Simulation summary

* B4 zinc monoxide: SevenNet-0+D3(BJ) (machine-learned potential) atomic volume 12.2 Å3/atom; vs expt.: volume 11.90 Å³/atom (293 K, diffraction)
* tungsten molybdenum selenide (W₃MoSe₈) (#44), under biaxial strain of -1% in the (010) plane: PBE+D3(BJ) atomic volume 19.5 Å3/atom
* intermetallic Ti₆AgAu (#123), ordered P4/mmm structure with 67% unlike-atom pairs: PET-OMat-S (machine-learned potential) atomic volume 17.0 Å3/atom
* titanium tin sulfide (TiSnS₄) (#74), +1% [100] uniaxial strain: DFT-PBE atomic volume 22.6 Å3/atom
* beta-lithium orthophosphate (#31): PET-OMat-S+D3(BJ) (machine-learned potential) atomic volume 9.5 Å3/atom; vs expt.: volume 9.72 Å³/atom (diffraction)
* AlBAs₂ (#160): DFT (LDA) atomic volume 17.8 Å3/atom
* InGa₃Sb₂As₂ (#38): PBE+D3(BJ) atomic volume 27.6 Å3/atom
* Cs4MnAs2Cl12 (R-3m): PET-OMat-S+D3(BJ) (machine-learned potential) atomic volume 29.4 Å3/atom
* intermetallic Fe₉CoPd₂ (#123): PET-OMat-S (machine-learned potential) atomic volume 12.5 Å3/atom
* cadmium gallium tin oxide (CdGa₂SnO₆) (#187), at 9 GPa: DFT-PBE atomic volume 12.3 Å3/atom
* L12 YIn₃: DFT-PBEsol atomic volume 23.8 Å3/atom; vs expt.: volume 24.33 Å³/atom (diffraction)
* As (arsenic) (#64): PBE+D3(BJ) atomic volume 21.7 Å3/atom; vs expt.: volume 22.43 Å³/atom (diffraction)
* gamma′-trinickel aluminide (#221), at 4 GPa: DFT-PBEsol atomic volume 10.7 Å3/atom
* FeB-type YPt (#62), -1.2% [001] uniaxial strain: DFT (r2SCAN) atomic volume 22.0 Å3/atom
* Mn₄N (tetramanganese nitride) (#221): PET-OMat-S (machine-learned potential) atomic volume 10.5 Å3/atom; vs expt.: volume 11.57 Å³/atom (diffraction)
* magnesium scandium lutetium oxide (MgScLuO₄) (#107): SevenNet-l3i5 (machine-learned potential) atomic volume 11.5 Å3/atom
* NdZnSbO (#129): MACE-MPA-0 (machine-learned potential) atomic volume 21.1 Å3/atom
* KLaSn2O6 (P4/mmm), +3% biaxial strain in the (001) plane: SevenNet-l3i5 (machine-learned potential) atomic volume 14.4 Å3/atom
* PbSi₇C₈ (#156), at 16 GPa: DFT (LDA) atomic volume 10.3 Å3/atom
* CdSe (cadmium(II) selenide) (#194): DFT (r2SCAN) atomic volume 23.3 Å3/atom; vs expt.: CdSe (P63mc): volume 28.05 Å³/atom (diffraction)
* Zn8S7Se (P3m1), at 20 GPa: Stillinger-Weber (force field) atomic volume 17.9 Å3/atom
* intermetallic BaMg₁₄Ga (#38), under biaxial strain of +1% in the (010) plane: DFT (LDA) atomic volume 23.5 Å3/atom
* CdS (P63/mmc): PET-OMAD-S (machine-learned potential) atomic volume 20.0 Å3/atom; vs expt.: CdS (F-43m): volume 24.81 Å³/atom (diffraction)
* SrAl2NbO6 (I-42m): DFT-PBEsol atomic volume 9.9 Å3/atom